Calculated properties

Formula, Symmetry, Method, Result, observed
Ti2WAu, "Fm-3m, no. 225", r2SCAN, enthalpy of formation -0.2 eV/atom, -
Si2O3Cl2, "P321, no. 150", r²SCAN+rVV10, calculated band gap Eg of an isolated single layer 6.85 eV, -
V5IrSi2, "C2, no. 5", r2SCAN, mass density 8.13 g/cm^3; energy above the convex hull of competing phases 37 meV per atom; cohesive energy per atom 5.59 eV/atom; density of states at the Fermi energy 0.60 per eV per atom, -
KZn4TlSb4, "I222, no. 23", r2SCAN, enthalpy of formation -0.1 eV/atom, -
TiMn2Rh4Sb3, "Imm2, no. 44", r²SCAN+rVV10, enthalpy of formation -0.6 eV/atom, -
calcium thioaluminate (CaAl2S4), "I-4, no. 82", an optimally tuned hybrid (PBE-based), calculated difference between the minimum direct gap and the fundamental gap with the optimally tuned hybrid functional 0.00 eV; optimally tuned αSR 36.4 %; Wannier spread Ω of the orbital used for tuning 1.96 Å², -
BaCaBe4N4, "Cccm, no. 66", r²SCAN+rVV10, magnetic moment 0.0 μ_B/atom, -
Na2TcO3, "C2/m, no. 12", r2SCAN, V/N 11 A^3/atom, -
LiAlV4O6, "P-31m, no. 162", r²SCAN+U, enthalpy of formation -2.3 eV/atom, -
TiCuAs2, P4/nmm, PBE, magnetic moment 0.0 μ_B/atom, -
bismuth(III) iodide (BiI3), "P-3m1, no. 164", PBE, magnetic moment 0.0 μ_B/atom, -
LiMn3O6, "Pnnm, no. 58", r²SCAN+U, magnetic moment 1.0 μ_B/atom, -
sodium metathioantimonite (NaSbS2), "P2/c, no. 13", PBE, enthalpy of formation -0.7 eV/atom, -
silicon(IV) oxide (SiO2), "I-42d, no. 122", HSE06, calculated smallest direct gap 7.76 eV, "SiO2 (P42/mnm): optical gap 8.75 eV (single crystal, 290 K, optical absorption threshold)"
YNiAl4, "Cmcm, no. 63", PBE, enthalpy of formation -0.6 eV/atom, formation enthalpy -0.5649 eV/atom (high-temperature direct synthesis calorimetry)
Pd2IrTe4, "R-3m, no. 166", r²SCAN+rVV10, enthalpy of formation -0.3 eV/atom, -
SrB3C3, "Pm-3n, no. 223", r2SCAN, enthalpy of formation 0.0 eV/atom, -
WRu2Zn, "Fm-3m, no. 225", r2SCAN, mass density 13.36 g/cm^3; cohesive energy per atom 5.68 eV/atom; density of states at the Fermi energy 0.11 per eV per atom, -
V3Cr, "Fm-3m, no. 225", PBE, mass density 6.60 g/cm^3; energy above the convex hull of competing phases 9 meV per atom; cohesive energy per atom 5.10 eV/atom; density of states at the Fermi energy 1.44 per eV per atom, -
Tl2EuF8, "I4/mmm, no. 139", r²SCAN+rVV10, enthalpy of formation -2.7 eV/atom, -
UO2(OH)2·H2O, "Ima2, no. 46", r²SCAN+rVV10, mass density 5.22 g/cm^3; energy above the convex hull of competing phases 27 meV per atom; cohesive energy per atom 4.87 eV/atom, "UO3(H2O)2 (schoepite, Pbca): density 4.83 g/cm³ (X-ray density)"
Si(BO3)F, "R3, no. 146", r²SCAN+rVV10, mass density 2.03 g/cm^3; cohesive energy per atom 6.30 eV/atom, -
MnFeGaSe4, "I-4, no. 82", r²SCAN+rVV10, V/N 24 A^3/atom, -
Ti2VSi6, "C222, no. 21", PBE, calculated energy gap 0.0 eV, -